First-principles data

Task: estimate the DFT (LDA) result for Cr on the Mo site in hexagonal ordered Mo0.5W0.5STe (P-6m2, no. 187) (1 in 4) (remark: doubtful: it includes the strain energy of another functional's geometry).
Answer: substitution energy E_sub 0.58 eV

Q: What does DFT (LDA) give for monoclinic Sn3Bi6Sb2As (C2/m, no. 12)?
A: The DOS within ~0.4 eV of E_F is 0.548 states/eV per atom.

Q: What does vdW-DF2 give for a (11-20)-oriented surface of trigonal Si4CGe3 (P3m1, no. 156) (5.5 Å film) (remark: doubtful: it includes the strain energy of another functional's geometry)?
A: The surface energy is 0.56 J m⁻².

Q: What does hybrid DFT (HSE06) give for Pd on the Rh site in tetragonal RhNi3Al4 (P4/mmm, no. 123) (1 in 4) (remark: doubtful: it includes the strain energy of another functional's geometry)?
A: The substitution energy E_sub is 0.80 eV.

Q: What does MACE-MPA-0 (machine-learned potential) give for α-quartz GeO2 (P3221)?
A: The second-order elastic constant C44 is 31.94 GPa, the VRH Poisson's ratio is 0.239, the polycrystalline P-wave velocity is 4.336 km s⁻¹, the polycrystalline shear wave velocity is 2.538 km s⁻¹ and the Debye characteristic temperature from elastic data is 344.7 K.
Experiment gives it a C44 of 38.6 GPa (single crystal, Brillouin scattering), a longitudinal speed of sound of 4.1 km/s (α-quartz, polycrystal) and a transverse speed of sound of 2.55 km/s (α-quartz, polycrystal). Experiment gives GeO2 (amorphous) a Poisson's ratio of 0.214 (glass). Experiment gives GeO2 (tetragonal, P42/mnm) a Debye temperature of 870 K.

Q: What does DFT (r2SCAN) give for orthorhombic K2InCl3 (Immm, no. 71)?
A: The B_0 is 20 GPa.

Q: What does DFT (PBEsol) give for In2S2Se (C2/c)?
A: The DOS within ~0.2 eV of E_F is 0.090 states/eV per atom, the Voigt–Reuss–Hill shear modulus is 22.35 GPa, the polycrystalline Young's modulus (Hill) is 60.92 GPa, the VRH Poisson's ratio is 0.363, the polycrystalline P-wave velocity is 4.399 km s⁻¹ and the polycrystalline shear wave velocity is 2.042 km s⁻¹.

Task: estimate the r²SCAN+SOC result for the (100) surface of AuAl (I4/mcm) (13.1 Å film) (remark: doubtful: it includes the strain energy of another functional's geometry).
Answer: surface energy 0.67 J m⁻²

Task: estimate the DFT (r2SCAN) result for Co on the Re site in tetragonal ReSTe (I-4m2, no. 119) (1 in 8).
Answer: cell length a 7.182 Å, lattice parameter c 10.09 Å, doped-site bond distance d_avg, averaged over the 3 nearest neighbours 2.269 Å and volumetric strain based on volume per atom -0.026 %

Q: What does hybrid DFT (HSE06) give for a (10-10)-oriented surface of hexagonal SrPt2Ge (P6_3/mmc, no. 194) (11.3 Å film) (remark: doubtful: it includes the strain energy of another functional's geometry)?
A: The surface energy is 1.29 J m⁻².

Q: What does PET-OMat-S (machine-learned potential) give for a neutral Co-on-Sb antisite (site 2 of 3) in orthorhombic ordered CoAs0.25Sb0.75 (Pmm2, no. 25) (32-atom cell, from the pure elements)?
A: The formation energy E_f is 1.97 eV.

Task: estimate the r²SCAN+rVV10 result for a (001)-oriented surface of layered perovskite potassium tetrafluoronickelate (6.5 Å film) (remark: not the ground state).
Answer: magnetization M 0.29 μB per atom